DFT results

| Formula | Space group | System | Functional | Calculated E_g [eV] | experimental value |
|---|---|---|---|---|---|
| SnGeSi₂O₈ | Pm | - | mBJ | 4.0 | - |
| Ni₂ZnHgSb₄ | P-3m1 | - | PBE | 0.0 | - |
| Pd₃Cu | Cmmm | +1.6% biaxial strain in the (001) plane, other dimensions held | PW91 | 0.0 | - |
| cubic perovskite CsCdF3 | Pm-3m | - | SCAN | 4.0 | - |
| Mg₂OsH₆ | Fm-3m | -1.5% biaxial strain in the (111) plane | HSE06@PBE | 4.6 | - |
| Hf₄Pt₃NiGe₄ | R3m | on the lattice of Ti4Pt3NiGe4 | PBEsol | 0.8 | - |
| AlIn₃N₄ | Pm-3m | - | r2SCAN | 1.1 | - |
| Ti₃SiGe₄ | P-43m | - | PW91 | 0.0 | - |
| thallium thiogallate | I4/mcm | - | HSE06@PBE | 1.2 | TlGaS2 (C2/c): band gap = 2.45 eV (direct) |
| Ba₂LaSbO₆ | C2/m | at 12 GPa | HSE06@PBE | 6.4 | - |
| β-MnO2 | P42/mnm | -1% uniaxial strain along [001] | revPBE | 0.0 | unstrained MnO2 (β, P42/mnm): band gap = 0.26 eV |
| MnFeCo₃Pt₃ | Pmmm | - | r2SCAN+rVV10 | 0.0 | - |
| TaVO₅ | Pm | at 10 GPa | GW (G0W0 from PBE) | 2.2 | - |
| Ga₃AlN₄ | Pm | - | PBEsol | 2.4 | Al0.25Ga0.75N (alloy, amorphous): optical gap = 4.1 eV (film, from transmission cutoff near 300 nm, UV-visible transmission) |
| K₃BrI₂ | P4/mmm | - | r2SCAN | 4.0 | - |
| Fe₂PtNi | Pmmm | +2.4% uniaxial strain along [010], other dimensions held | PBEsol | 0.0 | - |
| GeSiO4 | Pmn21 | - | PBE0@PBE | 5.6 | - |
| AlScTa₂O₈ | P2 | at 8 GPa | revPBE | 3.8 | - |
| Al₃N₂Sb | P3m1 | - | RPBE | 0.0 | - |
| NiSi2 | Fm-3m | +2% biaxial strain in the (111) plane | WC | 0.0 | - |
| CsCuO₂ | Cmcm | +0.75% biaxial strain in the (001) plane | PBE | 1.2 | - |
| Li2PtPdZn4 | R-3m | -1% uniaxial strain along [11-20] | PBEsol | 0.0 | - |
| YSc₂AlN₄ | R3m | - | PBEsol | 0.2 | - |
| Pb₃ZrTi₂O₉ | P4mm | +2% biaxial strain in the (001) plane | PBE | 1.7 | - |
| HfZr₂SnO₈ | I-4 | - | PBEsol | 3.7 | - |
| CdI2-type hafnium(IV) sulfide | - | -1.5% biaxial strain in the (0001) plane | PBE0 | 2.2 | unstrained HfS2 (1T octahedral layered, P-3m1): band gap = 1.96 eV |
| wolframite nickel tungsten oxide | - | -0.75% biaxial strain in the (001) plane | mBJ | 2.8 | unstrained NiWO4 (monoclinic wolframite, P2/c): band gap = 3.0 eV (powder, 300 K, optical absorption) |
| Zn2SSe | R3m | - | PBEsol | 1.4 | - |
| wurtzite CuI | P63mc | - | HSE06 | 2.7 | CuI (sphalerite, F-43m): band gap = 2.95 eV (298 K, direct) |
| LaScB₂S₆ | R-3 | on the lattice of LuScB2S6 | HSE06 | 3.0 | - |
| CuAlCl2Br2 | Cm | on the lattice of CuGaCl2Br2 | PBEsol0 | 3.8 | unstrained CuAlCl2Br2 (alloy, P-42c): optical gap = 4.39 eV (diffuse reflectance onset) |
| YScAl2O6 | P-3m1 | - | HSEsol | 5.6 | - |